Calculations on V2O5 in P-1 (-2% uniaxial strain along [100]) with HSE06+D3(BJ) yield a volume of 13 Å³ per atom. Measurements on unstrained V2O5 (Pmmn) find a volume of 12.80 Å³/atom (292 K, diffraction).
Calculations on InPdRuMg in F4̄3m, #216 (-2.4% biaxial strain in (111), no Poisson relaxation) with r2SCAN+D3(BJ) yield a N(E) within ~0.2 eV of E_F of 0.360 states/eV per atom, an average electron speed at the Fermi level of 6.392 10⁵ m/s, a strain energy of 22.28 meV per atom and a mean biaxial stress (tension positive) of -10.07 GPa.